Computed values

Formula, Case, Theory, Result, experiment
A15 V3Ir, (111)-plane biaxial strain: +1.2%, r²SCAN, electronic density of states near the Fermi level (within about 0.2 eV) 0.522 states/eV per atom; E_strained − E_unstrained 4.964 meV/atom; average in-plane stress (tensile positive) 4.865 GPa, -
27R-silicon carbide, -, SOGGA, V/N 10.3 Å3/atom, "volume = 10.34 Å³/atom (27-layer polytype, diffraction)"